Computed values

[MACE-MPA-0 (machine-learned potential)] Mg-Ce-Cu compound Mg2CeCu9 [P63/mmc, No. 194], -3% (11-20) biaxial strain, out-of-plane dimension fixed: E_strained − E_unstrained = 19.27 meV per atom, mean biaxial stress (tension positive) = -7.429 GPa
[RPBE] GeO2 (germanium dioxide) [Fm-3m, No. 225] (remark: doubtful: it includes the strain energy of another functional's geometry): E − E(Pccn) = 727.8 meV per atom
[EAM (force field)] epsilon-iron, under biaxial strain of +1.5% in the (10-10) plane: V/N = 11 Å³ per atom [experiment: unstrained Fe (Im-3m): volume = 11.84 Å³/atom (diffraction)]
[rSCAN] Co4NiSi10 (cobalt nickel silicide) [Immm, No. 71], at a pressure of 8 GPa: density of electronic states g(E) within roughly 0.4 eV on either side of the Fermi level = 0.260 states/eV per atom
[DFT-LDA] stishovite (silica): formation enthalpy = -3.2 eV per atom [experiment: formation enthalpy = -3.0207 eV/atom (stishovite, 298 K)]
[PET-OMat-S (machine-learned potential)] ordered In0.2Ga0.8P0.2Sb0.8 [R3m, No. 160]: VRH shear modulus G = 25.12 GPa, isotropic Young's modulus in the Voigt–Reuss–Hill (VRH) scheme = 63.50 GPa, stiffness matrix element C11 = 79.51 GPa, stiffness matrix element C12 = 27.95 GPa, stiffness matrix element C13 = 23.91 GPa, stiffness matrix element C33 = 92.85 GPa
[DFT (PBEsol)] Pb2AlNbO6 (lead aluminum niobium oxide) [P4/mmm, No. 123]: a = 3.942 Å, lattice constant c = 7.800 Å, D_calc = 8.634 g/cm³, average distance from each atom to its closest neighbor = 2.082 Å, smallest first-neighbour distance of aluminum = 1.922 Å, maximum distance from Al to its first-shell neighbors = 1.971 Å
[PBE+U] Cs2Cr2Sb2O7 [C2/m]: formation enthalpy = -1.9 eV per atom
[r2SCAN meta-GGA] ordered Mg0.375Hg0.375Zn0.25Se [Cmm2, No. 35], fixed Cd3Hg3Zn2Se8 cell: θD from the mean sound velocity = 205.2 K
[r2SCAN meta-GGA] ordered Zr0.5Ti0.5GeSi [P2, No. 3], under biaxial strain of -0.5% in the (001) plane: density of electronic states g(E) within roughly 0.4 eV on either side of the Fermi level = 0.341 states/eV per atom, E_strained − E_unstrained = 0.818 meV per atom, mean biaxial stress (tension positive) = -1.395 GPa
[MACE-MPA-0 (machine-learned potential)] RuNiGeSi [Pmn21, No. 31]: V/N = 14 Å³ per atom
[DFT (PBE)] Mn-Au-Al compound Mn2AuAl [P4/mmm, No. 123], fixed Mn2AuZn cell: net magnetization = 0.0 μ_B/atom